Computed values

Calculations on Ag (I4/mmm) with GFN1-xTB (tight binding) yield a volume of 19.1 Å³ per atom. Experimentally, Ag (Fm-3m) has a volume of 17.05 Å³/atom (293 K, diffraction).
With DFT (PBEsol), we obtain for BaCaSn2O6 (P4/mmm) a volume of 13.6 Å³ per atom.